Computed values

Sr4CaPtCd2 (Fmmm)
functional: DFT (r2SCAN)
magnetic moment per atom: 0.01 μB per atom

RbNa₂NbO₄ (I4̄2m)
functional: DD-r2SCANH with spin-orbit coupling
calculated VBM–CBM gap: 7.75 eV

BaRh₄Ge₄ (I4/m)
functional: DFT (r2SCAN)
magnetic moment per atom: 0.00 μB per atom

Li₆AsF₃ (Cmcm)
functional: DFT (r2SCAN)
magnetic moment per atom: 0.00 μB per atom

BeWN2 (Pbca)
functional: r2SCANh
ΔEf: -0.89 eV per atom

Tl₃CoF₆ (R3̄m)
functional: r2SCAN+U
calculated VBM–CBM gap: 1.79 eV

Sr₂NdFe₃O₉ (P3̄c1)
functional: r2SCAN+U
atomic volume: 11.5 Å³/atom

Mg₅In (Cm)
functional: DFT (r2SCAN)
atomic volume: 23.1 Å³/atom

MnCl4 (P2/c)
functional: r2SCAN+rVV10
atomic volume: 22.7 Å³/atom

Na₃V₅O₁₂ (C2/c)
functional: DFT (r2SCAN)
remark: the magnetic order is undecided
magnetic moment per atom: 0.20 μB per atom

As₄S₃ (R3)
functional: hybrid DFT (HSE06)
calculated Eg^dir: 2.32 eV

CsCl-type SrS
functional: HSE06 with spin-orbit coupling
calculated VBM–CBM gap: 2.70 eV
lab value: SrS (Fm-3m): band gap = 4.1 eV

Be3SiB2 (I-42d)
functional: DFT (r2SCAN)
calculated Eg^dir: 0.21 eV

U3As2P (P-3m1)
functional: DFT (r2SCAN)
site magnetic moment (max.): 2.42 μB
spin polarization ratio at the Fermi energy (absolute value): 23 %

U5Ge3Si (P63/mcm)
functional: DFT (PBE)
ΔEf: -0.20 eV per atom

Gd2RuC2Br (Amm2)
functional: r2SCAN+rVV10
ΔEf: -0.71 eV per atom

GaGeSe (R3̄m)
functional: hybrid DFT (HSE06)
calculated Eg^dir: 1.02 eV

KMg₂PS (P3m1)
functional: DFT (r2SCAN)
ΔEf: -1.16 eV per atom

Sb₂O₃ (Fd3̄m)
functional: DFT (PBE)
ρ: 5.00 g/cc
E_compound − E_competing phases: -82 meV/atom
atomisation energy per atom: 4.23 eV per atom
lab value: density = 5.5 g/cm³ (senarmontite, 298 K); Sb2O3 (phase not stated): cohesive energy = 4.14 eV per atom (heats of formation)

Lu₂WO₆ (P4₂/mnm)
functional: DFT (PBE)
magnetic moment per atom: 0.00 μB per atom

LuMgRhSn (F-43m)
functional: DFT (r2SCAN)
magnetic moment per atom: 0.00 μB per atom

TaON (Pca21)
functional: DFT (r2SCAN)
atomic volume: 10.4 Å³/atom
lab value: TaON (P21/c): volume = 10.76 Å³/atom (diffraction)

CuScP₂Se₆ (P31c)
functional: DFT (PBE)
magnetic moment per atom: 0.00 μB per atom

NiCrO(PO₄) (C2/c)
functional: r2SCAN+U
ρ: 4.30 g/cc
E_compound − E_competing phases: -7 meV/atom